At the DFT-PBE level, hexagonal trilithium phosphide [P6$_{3}$/mmc] shows a formation energy of -0.72 eV/atom.
At the r2SCAN+U level, Cr$_{2}$CsF$_{5}$ [P-62m] shows a D$_{calc}$ of 3.96 g/cm^3 and a decomposition energy ΔE$_{d}$ (compound minus competing phases) of 141 meV/atom.
At the r2SCAN+D4 level, monogermane [Imm2] shows a D$_{calc}$ of 2.21 g/cm^3 and a decomposition energy ΔE$_{d}$ (compound minus competing phases) of 226 meV/atom.
According to DFT (r2SCAN), barium tetrafluoroborate [C2/m] has an atomic volume of 12.6 Å³ per atom. Experiment gives it a volume of 12.61 Å³/atom (200 K, diffraction).
According to DFT (r2SCAN), AgKTe [P4/nmm] has a D$_{calc}$ of 4.97 g/cm^3, a decomposition energy ΔE$_{d}$ (compound minus competing phases) of 25 meV/atom and a cohesive energy per atom of 2.74 eV/atom.
According to DFT-PBEsol, aluminium orthovanadate [P-1] has a net spin moment of 0.00 μ_B/atom.
At the DFT-PBE level, BaGd$_{2}$O$_{5}$Pt [P4/mbm] shows a net spin moment of 0.00 μ_B/atom.
At the DFT-PBE level, AgEuMg [Pnma] shows a bulk modulus of 37 GPa.
At the DFT-PBE level, scheelite-type strontium chromate(VI) shows a D$_{calc}$ of 3.93 g/cm^3, a decomposition energy ΔE$_{d}$ (compound minus competing phases) of 25 meV/atom and a cohesive energy per atom of 5.44 eV/atom. As measured, SrCrO4 (monoclinic, P21/c) has a density of 3.9 g/cm³ (288 K).
At the G0W0 with spin-orbit coupling level, TlCd(NO2)3 [R3] shows a calculated band-gap energy of 4.85 eV.
According to DFT (r2SCAN), CSn$_{3}$Zr$_{5}$ [P6$_{3}$/mcm] has a D$_{calc}$ of 7.51 g/cm^3, a decomposition energy ΔE$_{d}$ (compound minus competing phases) of -21 meV/atom, a cohesive energy per atom of 5.86 eV/atom and an electronic DOS g(E$_{F}$) of 0.64 per eV per atom.
According to hybrid DFT (HSE06), Ag$_{6}$Cs$_{12}$F$_{19}$ [P1] has an atomic volume of 24.3 Å³ per atom.
At the DFT (r2SCAN) level, YbLuCd2 [Fm-3m] shows a modulus of rigidity (G) of 27 GPa and an E of 69 GPa.
According to r2SCAN+rVV10, lithium iron phosphate hydroxide [P-1] has a net spin moment of 0.00 μ_B/atom.
According to r2SCAN+rVV10, Sr2NbMoO6 [P21/c] has a net spin moment of 0.00 μ_B/atom.
At the DFT (r2SCAN) level, GeMn$_{6}$Sn$_{5}$Ti [P6mm] shows a net spin moment of 0.00 μ_B/atom.
At the the learned potential PET-OMATPES, at its own relaxed structure and not DFT's level, LiMnNaO$_{3}$ [P-1] shows an equilibrium volume predicted by a machine-learned interatomic potential of 10.81 Å³ per atom, a MLIP formation energy of the MLIP-relaxed structure of -2.014 eV/atom and an energy above hull (E$_{hull}$) from relaxation with only a machine learning interatomic potential of 129 meV/atom.
According to DFT (r2SCAN), titanite-type AlCaO$_{5}$Ta has a formation energy of -3.32 eV/atom.
According to hybrid DFT (HSE06), Cl$_{4}$NaY [Imma] has a calculated min. direct gap of 5.73 eV.
At the DFT (r2SCAN) level, As$_{2}$MoV [P6$_{3}$/mmc] shows a modulus of rigidity (G) of 88 GPa and an E of 215 GPa.
At the DD-r2SCANH with spin-orbit coupling level, BaCaCl$_{6}$Cs$_{2}$ [Fm-3m] shows a bandgap difference (lowest direct − fundamental, DD-r2SCANH) of 0.00 eV.
At the DFT (r2SCAN) level, B$_{2}$O$_{6}$TaTl [Cc] shows a net spin moment of 0.00 μ_B/atom.
According to DFT-PBE, Cs2NaBi [Cmcm] has a D$_{calc}$ of 3.97 g/cm^3, a decomposition energy ΔE$_{d}$ (compound minus competing phases) of -13 meV/atom and a cohesive energy per atom of 1.64 eV/atom.
According to DFT-PBE, CrF$_{6}$NaNi [R3] has an atomic volume of 12.8 Å³ per atom.
According to DFT (r2SCAN), dipotassium dodecahydrododecaborate [Fm-3] has a calculated band-gap energy of 6.12 eV.
According to DFT (r2SCAN), B$_{2}$Cr$_{2}$V [P4$_{2}$/mnm] has a net spin moment of 0.00 μ_B/atom.
At the r2SCAN+rVV10 level, AgAu$_{2}$Bi$_{2}$K$_{3}$ [C2/m] shows a net spin moment of 0.00 μ_B/atom.
According to hybrid DFT (HSE06), RhVO4 [P-421m] has a calculated band-gap energy of 1.32 eV.
According to DD-r2SCANH, Al$_{2}$F$_{2}$O$_{4}$Si [Fdd2] has a bandgap difference (lowest direct − fundamental, DD-r2SCANH) of 0.00 eV.
At the r2SCAN+D4 level, Br$_{2}$IOP [Pnma] shows a calculated band-gap energy of 2.94 eV.
According to rev-vdW-DF2, Ta2TeSe2S [P3m1] has a calculated band-gap energy of 0.00 eV.
According to r2SCAN+U, NiPdF4 [I-4m2] has a net spin moment of 0.00 μ_B/atom.